Q: What does HSE06 give for Ni2Mo3O8 in No. 186?
A: The calculated band gap E_g is 2.79 eV.
In the lab, it shows a band gap of 1.7 eV (polar hexagonal A2Mo3O8 (kamiokite type), single crystal, optical transmittance).